Simulation summary

Q: What does r²SCAN+rVV10 give for a neutral Se vacancy in chalcopyrite AgAlSe2 (I-42d) (Se-rich)?
A: The E$_{f}$ is 2.85 eV.

Task: estimate the DFT-r2SCAN result for ordered HgSe$_{0.5}$S$_{0.5}$ (No. 152).
Answer: shear modulus G 11 GPa and elastic modulus (E) 26 GPa

Task: estimate the DFT-PBEsol result for Mo$_{4}$N$_{3}$ (No. 44).
Answer: volume 10.7 Å³/atom

In the lab, Li2In2SiSe6 (Cc) shows an optical gap of 2.54 eV (at an unstated temperature).
Q: What does DFT-HSE06 give for Li$_{2}$In$_{2}$SiSe$_{6}$ (No. 9)?
A: The calculated band gap is 2.46 eV.